Calculated properties

AlN2Y (P3m1, no. 156), carbon-for-nitrogen substitution (CN) (site 6 of 6), doped with 5.56% carbon
functional: DFT-PBE
total spin moment m_s of the cell: 1 Bohr magnetons
maximum atom-resolved spin moment: 0.420 Bohr magnetons

CrFeTe2(010) surface (Imm2, no. 44), 17.1 Å thick film
functional: AM05
work function φ: 4.43 eV

ordered In0.5Ga0.5As(11-20) surface (P3m1, no. 156), 4.1 Å thick film
functional: DFT-PBEsol
electron affinity (EA): 3.75 eV

ordered Hf0.5Ti0.5Si2(001) surface (C2/m, no. 12), 6.4 Å thick film
functional: DFT (LDA)
density of states N(E) averaged over approximately E_F ± 0.2 eV: 0.405 states/eV per atom

AlGaO3(0001) surface (R-3, no. 148), 8.8 Å thick film
functional: DFT-PBE
calculated E_g: 3.75 eV
experimental value: AlGaO3 (alloy, R-3c): band gap = 6.45 eV (film, XPS energy-loss onset)

rhombohedral LiNbO3 (R3c, no. 161), neutral niobium-on-lithium antisite (NbLi), calculated in a cell of 40 atoms
functional: DFT-PBE
average outward breathing displacement of the defect's nearest neighbours: -0.001 Å
maximum host-atom displacement: 0.158 Å

Pt2GeSi (P21/m), As substituting for Ge, 25% As
functional: DFT-PBE
lattice parameter a: 5.755 Å
b: 3.694 Å
unit-cell edge length c: 6.144 Å
doped-site bond distance d_avg, averaged over the 8 nearest neighbours: 2.755 Å
change in average atomic volume: 1.098 %

purple gold (Al2Au), zinc-for-gold substitution (ZnAu), 1 of 16 replaced
functional: DFT-r2SCAN
remark: doubtful
density of states N(E) averaged over approximately E_F ± 0.4 eV: 0.309 states/eV per atom

WSeTe (P-3m1), neutral Te vacancy, 24-atom cell, from the pure elements
functional: rev-vdW-DF2
formation energy E_f: 2.41 eV

YSc2N3 (C2/m)
functional: PET-OMat-S (machine-learned potential)
bulk modulus K: 173 GPa

HfZrNbN3 (Imm2)
functional: DFT (LDA)
density of states N(E) averaged over approximately E_F ± 0.2 eV: 0.327 states/eV per atom

wurtzite GaN(11-20) surface, 8.0 Å thick film
functional: SevenNet-l3i5 (machine-learned potential)
surface energy σ: 1.59 J/m^2